Computed values

| Crystal | Space group | Method | Remark | Result | observed |
|---|---|---|---|---|---|
| GdLiF$_4$ | I4$_1$/a | AM05 | - | G$_{iso}$ 30.4 GPa; polycrystalline elastic modulus E 80.6 GPa; polycrystalline Poisson's ratio ν 0.323; elastic stiffness c11 109 GPa; elastic stiffness c12 49.5 GPa; elastic stiffness c13 57.5 GPa | - |
| orthorhombic PbCsBr$_3$ | Pnma | revPBE | - | G$_{iso}$ 6.41 GPa; polycrystalline elastic modulus E 16.8 GPa; polycrystalline Poisson's ratio ν 0.308; elastic stiffness c11 22.8 GPa; elastic stiffness c12 8.2 GPa; elastic stiffness c13 13.1 GPa | Young's modulus 15.8 GPa |
| 2H-SnS$_2$ | P-3m1 | r2SCAN0 | - | G$_{iso}$ 17.3 GPa; polycrystalline elastic modulus E 42.4 GPa; polycrystalline Poisson's ratio ν 0.225; elastic stiffness c11 134 GPa; elastic stiffness c12 34.8 GPa; elastic stiffness c13 3.9 GPa | - |
| Ca4LaO(BO3)3 | Cm | LDA | - | G$_{iso}$ 41.0 GPa; polycrystalline elastic modulus E 109 GPa; polycrystalline Poisson's ratio ν 0.336; elastic stiffness c11 165 GPa; elastic stiffness c12 76.8 GPa; elastic stiffness c13 94.1 GPa | - |
| hP12-WB2 | P63/mmc | vdW-DF2 | - | G$_{iso}$ 189 GPa; polycrystalline elastic modulus E 465 GPa; polycrystalline Poisson's ratio ν 0.231; elastic stiffness c11 537 GPa; elastic stiffness c12 130 GPa; elastic stiffness c13 178 GPa | - |
| diamond-cubic Ge | Fd-3m | vdW-DF3-opt2 | - | G$_{iso}$ 46.4 GPa; polycrystalline elastic modulus E 111 GPa; polycrystalline Poisson's ratio ν 0.201; elastic stiffness c11 107 GPa; elastic stiffness c12 39.5 GPa; elastic stiffness c13 39.5 GPa | shear modulus 52 GPa (300 K, sqrt(C44(C11-C12)/2) from single-crystal constants), Young's modulus 138 GPa, Poisson's ratio 0.28, C11 128.9 GPa (cubic, single crystal), C12 48 GPa (single crystal, 300 K) |
| chalcopyrite ZnSnP2 | I-42d | BEEF-vdW | - | G$_{iso}$ 38.4 GPa; polycrystalline elastic modulus E 95.8 GPa; polycrystalline Poisson's ratio ν 0.246; elastic stiffness c11 96.8 GPa; elastic stiffness c12 45.8 GPa; elastic stiffness c13 45.6 GPa | - |
| wurtzite CdS | P6$_3$mc | PBE0 | - | G$_{iso}$ 18.5 GPa; polycrystalline elastic modulus E 50.3 GPa; polycrystalline Poisson's ratio ν 0.360; elastic stiffness c11 86.2 GPa; elastic stiffness c12 50.3 GPa; elastic stiffness c13 43.1 GPa | shear modulus 15 GPa (hexagonal, polycrystal, 293 K), Young's modulus 41 GPa (polycrystal, 298 K), Poisson's ratio 0.38 (hexagonal, 293 K, polycrystal average from single-crystal data), C11 84.3 GPa (wurtzite), C12 50.4 GPa (greenockite, single crystal, 298 K, constant electric field), C13 46.2 GPa (single crystal, 298 K) |
| quartz-type GaAsO$_4$ | - | rev-vdW-DF2 | - | G$_{iso}$ 21.4 GPa; polycrystalline elastic modulus E 53.9 GPa; polycrystalline Poisson's ratio ν 0.258; elastic stiffness c11 53.8 GPa; elastic stiffness c12 22.3 GPa; elastic stiffness c13 24.4 GPa | C11 59.3 GPa (by Brillouin spectroscopy, on a single crystal), C12 21.1 GPa (single crystal, Brillouin spectroscopy) |
| rock-salt BaSe | Fm-3m | LDA | - | G$_{iso}$ 24.3 GPa; polycrystalline elastic modulus E 61.6 GPa; polycrystalline Poisson's ratio ν 0.268; elastic stiffness c11 104 GPa; elastic stiffness c12 14.2 GPa; elastic stiffness c13 14.2 GPa | - |
| triclinic WCuO$_4$ | P-1 | revPBE | it relaxed far from the starting structure | G$_{iso}$ 28.2 GPa; polycrystalline elastic modulus E 72.0 GPa; polycrystalline Poisson's ratio ν 0.275; elastic stiffness c11 115 GPa; elastic stiffness c12 71.9 GPa; elastic stiffness c13 67.8 GPa | - |
| Al$_2$BeO$_4$ | Pnma | revTPSS | - | G$_{iso}$ 152 GPa; polycrystalline elastic modulus E 372 GPa; polycrystalline Poisson's ratio ν 0.221; elastic stiffness c11 418 GPa; elastic stiffness c12 120 GPa; elastic stiffness c13 105 GPa | shear modulus 160 GPa (chrysoberyl, single crystal, 298 K, isotropic average), Young's modulus 446 GPa, Poisson's ratio 0.3 |
| rock-salt CaTe | - | PBE0 | - | G$_{iso}$ 25.6 GPa; polycrystalline elastic modulus E 63.1 GPa; polycrystalline Poisson's ratio ν 0.233; elastic stiffness c11 88.0 GPa; elastic stiffness c12 15.0 GPa; elastic stiffness c13 15.0 GPa | - |
| rock-salt LiBr | Fm-3m | PBE0 | - | G$_{iso}$ 17.3 GPa; polycrystalline elastic modulus E 42.6 GPa; polycrystalline Poisson's ratio ν 0.234; elastic stiffness c11 44.6 GPa; elastic stiffness c12 17.8 GPa; elastic stiffness c13 17.8 GPa | shear modulus 15.06 GPa (rock salt, 295 K, Hill average of single-crystal elastic constants, ultrasonic pulse), Young's modulus 37.67 GPa (NaCl structure, polycrystal, 298 K, Voigt-Reuss-Hill average of single-crystal constants, from single-crystal elastic constants), Poisson's ratio 0.256 (298 K, isotropic value quoted from compiled elastic data), C11 39.4 GPa (single crystal, 298 K), C12 18.7 GPa (NaCl structure, single crystal, 298 K, adiabatic, ultrasonic) |
| NaBH4 | P42/nmc | LAK | - | G$_{iso}$ 12.7 GPa; polycrystalline elastic modulus E 32.5 GPa; polycrystalline Poisson's ratio ν 0.283 | - |
| orthorhombic OsB$_2$ | - | r2SCAN+D4 | - | G$_{iso}$ 184 GPa; polycrystalline elastic modulus E 466 GPa; polycrystalline Poisson's ratio ν 0.265; elastic stiffness c11 579 GPa; elastic stiffness c12 183 GPa; elastic stiffness c13 130 GPa | Young's modulus 410 GPa |